Formula & Space group & Case & Functional & Remark & Result & expt. \\
\hline
Ga2InSb2As & Imm2 & - & DFT-PBEsol & - & volume per atom 28.5 Å³/atom & - \\
GeSiN2O & P1 & P1 chemical order, 64% hetero-pairs & MACE-MPA-0 (machine-learned potential) & - & ΔE_f -1.18 eV per atom & - \\
AuTh & Cmcm & -1.5% equibiaxial strain in (001) & DFT-r2SCAN & - & DOS near E_F (about ±0.2 eV) 1.002 states/eV per atom; mean carrier speed at the Fermi energy 3.379 10⁵ m/s; strain energy 4.170 meV/atom; average in-plane normal stress (+ tensile, − compressive) -1.757 GPa & - \\
HfZr2GeO8 & C222 & - & DFT-r2SCAN & - & theoretical density 5.879 g/cc; ⟨d_NN⟩ 1.976 Å; unit-cell edge length a 5.522 Å; unit cell dimension b 10.38 Å; length of lattice vector c 5.534 Å; ⟨d_NN⟩ (Ge site, 6-fold coordination) 1.927 Å & - \\
ferroelectric orthorhombic ZrO2 & - & uniaxial [001] strain of +2.4% & DFT-r2SCAN & - & theoretical E_g 4.32 eV & unstrained ZrO2 (phase not stated): band gap = 5.7 eV (approximate) \\
ZrSi4C5 & P3m1 & - & GFN1-xTB (tight binding) & - & directionally averaged hole effective mass (harmonic mean) 1.211 m0 & - \\
Nb2CN & P4/nmm & -2.4% uniaxial strain along [001], other dimensions held & DFT-PBE & - & DOS near E_F (about ±0.2 eV) 0.417 states/eV per atom; tension-positive uniaxial stress -17.47 GPa & - \\
GaN & P63/mmc & - & HSE06@PBE & - & theoretical E_g 2.20 eV & GaN (P63mc): band gap = 3.39 eV (300 K) \\
cubic Rb2SiF6 & Fm-3m & +1% uniaxial strain along [001], other dimensions held & DFT-PBE & - & ⟨d_NN⟩ 2.024 Å; shortest Rb–neighbor distance in the first coordination shell 3.089 Å; d_max from Rb to its first coordination shell 3.101 Å & - \\
Ni2Ge & P63/mmc & +1% equibiaxial strain in (0001) & DFT-r2SCAN & - & DOS near E_F (about ±0.2 eV) 0.607 states/eV per atom & - \\
ordered W0.6Mo0.4N & Amm2 & +1.6% equibiaxial strain in (100) & DFT-PBEsol & - & theoretical E_g 0.00 eV & - \\
Ta2ZrC3 & Cmcm & - & DFT-PBE & doubtful & DOS near E_F (about ±0.4 eV) 0.289 states/eV per atom & - \\
InBPAs & R3m & - & revPBE & - & ΔE_f 0.11 eV per atom & - \\
Tl3EuSb2As & P63/mmc & - & PBE+U & - & ΔE_f -0.15 eV per atom & - \\
AgHfGe & I4/mmm & - & PET-OMat-S (machine-learned potential) & - & ΔE_f -0.35 eV per atom & - \\
SnCd3Se2Te2 & Pmmm & - & PET-MAD-S 1.6 (machine-learned potential) & - & lowest optical phonon frequency at Γ (imaginary shown as negative) -50.41 1/cm & - \\
Ru2LaKS6 & P4/mmm & - & MACE-MPA-0 (machine-learned potential) & without LO-TO splitting & highest phonon wavenumber at q = 0 (without LO–TO splitting) 499 1/cm & - \\
ordered Cd0.5Zn0.5Se0.5Te0.5 & P3m1 & - & DFT-PBEsol & - & unit-cell edge length a 4.264 Å; length of lattice vector c 7.132 Å; theoretical density 5.684 g/cc; ⟨d_NN⟩ 2.587 Å; shortest Te–neighbor distance in the first coordination shell 2.627 Å; d_max from Te to its first coordination shell 2.745 Å & - \\
NaHHf2O5 & Cm & - & DFT-PBE & - & CBM effective mass 0.60 m0 & - \\
LaYFe2O6 & P4/mmm & - & TPSS & - & DOS near E_F (about ±0.2 eV) 0.497 states/eV per atom; spin polarization P close to the Fermi level -64.23 %; maximum local spin moment 2.593 μ_B & - \\
GeSi3O8 & C2 & - & DFT (LDA) & - & shortest Si–neighbor distance in the first coordination shell 1.609 Å; d_max from Si to its first coordination shell 1.619 Å & - \\
AlGaS3 & R-3 & - & SevenNet-l3i5 (machine-learned potential) & - & elastic stiffness c44 17.88 GPa; ν_H 0.362; longitudinal sound velocity v_l (polycrystalline) 5.979 km s⁻¹; polycrystalline transverse sound velocity 2.782 km s⁻¹; θ_D from the mean sound velocity 355.2 K & - \\
Pb2CGe & Cm & - & DFT-r2SCAN & - & ΔE_f 0.90 eV per atom & - \\
MgCu2-type Pt2Ba & - & - & DFT-PBEsol & - & theoretical density 14.25 g/cc; ⟨d_NN⟩ 2.951 Å; unit-cell edge length a 7.892 Å; ⟨d_NN⟩ (Pt site, 6-fold coordination) 2.790 Å & a = 7.92 Å (C15 Cu2Mg type) \\
Co2Pt2Fe3Mn & Pmmm & - & RPBE & - & magnetic moment per atom 1.95 μ_B/atom & - \\
NbHfCaRbO6 & F-43m & - & DFT-HSE06 & - & theoretical E_g 3.87 eV & - \\
PdPtSi2 & Pmn21 & - & DFT-PBEsol & - & ΔE_f -0.69 eV per atom & - \\
paraelectric SbSI & - & - & r²SCAN+D3(BJ) & - & unit-cell edge length a 8.643 Å; unit cell dimension b 4.080 Å; length of lattice vector c 10.25 Å; theoretical density 5.159 g/cc; ⟨d_NN⟩ 2.687 Å & a = 8.52, b = 4.1, c = 10.13 Å (diffraction, on the paper's own axes), density = 5.33 g/cm³ (308 K, X-ray) \\
ordered Ta0.5Nb0.5C & P-6m2 & -1.6% equibiaxial strain in (0001) & PW91 & - & DOS near E_F (about ±0.2 eV) 0.799 states/eV per atom; mean carrier speed at the Fermi energy 3.462 10⁵ m/s; strain energy 12.20 meV/atom; average in-plane normal stress (+ tensile, − compressive) -10.17 GPa & - \\
MnP-type NiSi & Pnma & - & DFT (LDA) & - & volume per atom 11.5 Å³/atom & volume = 12.10 Å³/atom (diffraction) \\
low quartz (SiO2) & - & - & DFT-PBEsol & doubtful: it includes the strain energy of another functional's geometry & relative energy E_rel (reference: I-42d structure) 4.56 meV/atom & - \\
FeLaSrO4 & Cmcm & - & DFT-PBEsol & - & DOS near E_F (about ±0.4 eV) 0.306 states/eV per atom; spin polarization P close to the Fermi level -51.40 % & - \\